Task: estimate the r²SCAN+rVV10 result for gallium substituting for bismuth (site 2 of 2) in a sheet of ScBi2SbTe6 (1 in 4) (remark: doubtful).
Answer: E_vac − E_VBM 5.33 eV

Q: What does GGA-PBEsol give for the (001) surface of TiO2(B) (space group C2/m) (6.3 Å film)?
A: The E_vac − E_VBM is 6.92 eV.
As measured, TiO2 (P42/mnm) has an ionisation energy of 7.36 eV (single crystal, (001) face, photoelectron spectroscopy).

Task: estimate the PW91 result for the (11-20) surface of Al2PSb (space group R3m) (4.1 Å film).
Answer: E_vac − E_VBM 5.40 eV

Q: What does HSE06@PBE give for the (11-20) surface plane of sodium yttrium chloride (space group R-3, rhombohedral) (14.1 Å film)?
A: The E_vac − E_VBM is 8.08 eV.

Q: What does PBE+D3(BJ) give for a sheet of WMoS4 (space group C2/m) (4 layers)?
A: The E_vac − E_VBM is 5.22 eV.

Task: estimate the rev-vdW-DF2 result for an atomically thin sheet of boron nitride (space group P-6m2, hexagonal) (5 layers).
Answer: E_vac − E_VBM 5.95 eV

Q: What does GGA-PBEsol give for the (010) surface of InBr (space group Cmcm) (18.1 Å film)?
A: The E_vac − E_VBM is 4.31 eV.

Q: What does SCAN give for the (0 0 1) surface plane of rock salt rubidium bromide (space group Fm-3m, cubic) (13.6 Å film)?
A: The E_vac − E_VBM is 6.13 eV.

Task: estimate the LDA result for an atomically thin sheet of Hf2N2ClBr (space group R3m, rhombohedral) (1 layer) (remark: doubtful).
Answer: E_vac − E_VBM 6.57 eV

Q: What does GGA-PBEsol give for the (1 1 0) surface plane of zircon-type ZrSiO4 (4.7 Å film)?
A: The E_vac − E_VBM is 7.80 eV.

Q: What does LDA give for the (0 1 0) surface plane of sinoite (disilicon dinitride oxide) (11.0 Å film)?
A: The E_vac − E_VBM is 6.81 eV.

Q: What does TPSS give for the (0 0 1) surface plane of magnesium telluride (space group Fm-3m, cubic) (9.0 Å film)?
A: The E_vac − E_VBM is 5.06 eV.